MoH5C9O3F3 (P1): theory against experiment

Volume: calculated: HSE06+D3(BJ) 12.07 Å³/atom; rVV10 11.68 Å³/atom; r2SCAN+D3(BJ) 11.71 Å³/atom; r2SCAN+rVV10 11.47 Å³/atom; PET-OMat-S+D3(BJ) (machine-learned potential) 12.13 Å³/atom; r2SCAN+D3(BJ)-ATM 11.84 Å³/atom | expt.: 12.06 Å³/atom (123 K, diffraction)
Highest zone-center phonon (calculated without LO-TO splitting): calculated: PET-OMat-S+D3(BJ) (machine-learned potential) 3200 cm⁻¹; rVV10 3188 cm⁻¹; HSE06+D3(BJ) 3296 cm⁻¹; r2SCAN+D3(BJ) 3270 cm⁻¹ | expt.: 3126 cm⁻¹ (ATR infrared spectroscopy)